We ran r2SCAN on TaRu in P4/mmm (+0.75% uniaxial strain along [001]) and found that its reflectance R at λ = 589 nm is 49.88 %, its index of refraction at 589 nm is 3.955, its optical extinction coefficient at a wavelength of 589 nm is 2.648, its index of refraction at 193 nm is 1.465 and its optical extinction coefficient at a wavelength of 193 nm is 3.310.

When monoclinic bismuth diselenide in C2/m (-0.75% biaxial strain in the (001) plane) is calculated with rev-vdW-DF2, the computed energy gap is 0.56 eV.

When cubic intermetallic ScPtAuAl in F-43m is calculated with HSE06, the formation energy from the elements is -0.99 eV atom⁻¹.

When Ti8N in P42/mnm is calculated with PBEsol, the DOS within ~0.4 eV of EF is 1.498 states/eV per atom.

When hexagonal intermetallic VCrCo6 in P-6m2 is calculated with r2SCAN, the formation energy from the elements is 0.14 eV atom⁻¹.

We ran MS-PBEl on trigonal manganese iridium germanide (Mn2Ir3Ge) in P-3m1 (at 6 GPa) and found that its mean atomic volume is 13.5 Å³ per atom.

When Sc3Au2In in P4/mmm is calculated with PBEsol, the mean atomic volume is 19.8 Å³ per atom.

When monoclinic Ge2O4Pt in P21/c is calculated with rev-vdW-DF2, the computed smallest direct gap is 0.593 eV.

In the lab, AgLa (Pm-3m) shows a band gap of 0 eV (a metal, no gap). When CsCl-type AgLa in Pm-3m is calculated with r2SCAN, the computed energy gap is 0.00 eV.

We ran PBEsol on hexagonal magnesium indium boride (MgInB4) in P6/mmm (remark: without LO-TO splitting) and found that its maximum zone-center phonon frequency (no LO-TO splitting) is 756 1/cm.

We ran vdW-DF-C09 on orthorhombic hafnium cobalt nickel silicide (Hf4CoNi3Si4) in Pmm2 (on the lattice of V4CoNi3Si4) and found that its DOS within ~0.4 eV of EF is 0.460 states/eV per atom.

We ran HSE06 on orthorhombic cadmium aluminum chloride (CdAlCl5) in Immm and found that its computed energy gap is 2.94 eV.

When monoclinic barium strontium calcium telluride (Ba2SrCaTe4) in P2/m is calculated with LDA, the computed smallest direct gap is 1.582 eV.

When trigonal Ba2BrCl3 in P-3m1 is calculated with HSE06, the computed energy gap is 4.99 eV.

Experiment gives unstrained CoPt (P4/mmm) a volume of 13.34 Å³/atom (diffraction). When fct CoPt (+1.5% biaxial strain in the (001) plane) is calculated with LDA, the mean atomic volume is 12.8 Å³ per atom.

When rhombohedral sodium lanthanum chloride (Na3LaCl6) in R3 is calculated with r2SCAN0, the computed smallest direct gap is 7.923 eV.

We ran PBEsol on rhombohedral HgMg2S2Se in R3m and found that its harmonic average of the effective mass of holes over crystal directions is 0.262 m₀.

We ran DD-RSH-CAM on triclinic C20H14N2O8 in P-1 (at 4 GPa) and found that its computed smallest direct gap is 3.762 eV.

We ran PBEsol+DMFT on tetragonal lithium iron lead oxide (LiFePb2O6) in I4/m and found that its computed energy gap is 0.00 eV.

When rhombohedral As2Ga3In2Sb3 in R3m is calculated with r2SCAN, the mean atomic volume is 28.8 Å³ per atom.

When C12H16NiO2S8 in P-1 is calculated with TM (remark: doubtful), the electron effective mass m* is 2.70 m₀.

When tetragonal intermetallic Fe3CoMnNi in P4mm (-1.6% biaxial strain in the (001) plane) is calculated with optB86b-vdW, the DOS within ~0.2 eV of EF is 1.395 states/eV per atom, the degree of spin polarisation around EF is -29.13 % and the max. atomic spin moment ms is 2.654 Bohr magnetons.

We ran r2SCAN+rVV10 on hexagonal vanadium(IV) telluride in P-6m2 and found that its density ρ is 6.250 g cm⁻³, its mean nearest-neighbour distance is 2.712 Å, its unit cell dimension a is 3.609 Å, its lattice constant c is 21.64 Å and its average distance from the V site to its 6 nearest neighbors is 2.712 Å.

When trigonal C3GePb8 in P3m1 (+1% biaxial strain in the (0001) plane, other dimensions held) is calculated with HSE06, the computed energy gap is 0.00 eV.